Simulation summary

compound; symmetry; system; method; mean atomic volume [Å³/atom]; observed
InGa3Al2Sb6; P3m1, #156; -; PET-OMAD-S (machine-learned potential); 29.7; -
RuIrCu6Al8; Cmmm, #65; -0.5% [100] uniaxial strain; revPBE; 13.7; -
zinc silicon nitride (ZnSiN2); R3m, #160; biaxial ε∥ = +1.6%, (0001) plane; PET-MAD-S 1.6+D3(BJ) (machine-learned potential); 10.6; -
Ga2PAs; P3m1, #156; -; MACE-MPA-0 (machine-learned potential); 22.3; -
RuIr; P-6m2, #187; biaxial ε∥ = +0.5%, (10-10) plane; PBE; 14.2; -
W2Ti2SeSTe6; Pm, #6; -; rev-vdW-DF2; 24.8; -
CuAu-I ordered GaInAs2; P-4m2, #115; biaxial ε∥ = +1%, (001) plane; PET-OMat-S (machine-learned potential); 27.0; -
FePtCo6; Cmcm, #63; -; PBEsol; 11.2; -
AlBNAs; R3m, #160; -; CHGNet 0.3.0 (machine-learned potential); 13.1; -
SrTiN2; P-6m2, #187; -; PBEsol; 15.5; -
NiPdSi2; P2_1/m, #11; -; PBE; 13.7; -
Cu7Al; R-3m, #166; biaxial ε∥ = -0.8%, (11-20) plane; PET-MAD-S 1.6 (machine-learned potential); 11.8; -
niobium(III) nitride (NbN); Fm-3m, #225; -; r2SCAN; 10.7; volume = 10.57 Å³/atom (diffraction)
vanadium metal (V); Im-3m, #229; -; WC; 13.0; volume = 13.94 Å³/atom (diffraction)
In3GaN2As2; R3m, #160; -; SevenNet-l3i5 (machine-learned potential); 20.6; -
In3AlP4; R3m, #160; -; GFN1-xTB (tight binding); 25.1; -